Task: estimate the PBEsol result for TaMn$_{2}$ (I4/mmm).
Answer: V/N 12.9 Å³/atom
In the lab, TaMn2 (P63/mmc) shows a volume of 13.26 Å³/atom (diffraction).

Task: estimate the MACE-MPA-0+D3(BJ) (machine-learned potential) result for CaC2N2S2 (C2/c).
Answer: V/N 17.2 Å³/atom
In the lab, it shows a volume of 17.37 Å³/atom (diffraction).

Task: estimate the HISS result for WCu$_{2}$Ni (I4/mmm).
Answer: V/N 12.1 Å³/atom

Task: estimate the PET-OMat-S (machine-learned potential) result for L21 AuAgZn$_{2}$.
Answer: V/N 16.1 Å³/atom
As measured, AuAgZn2 (Fm-3m) has a volume of 15.60 Å³/atom (diffraction).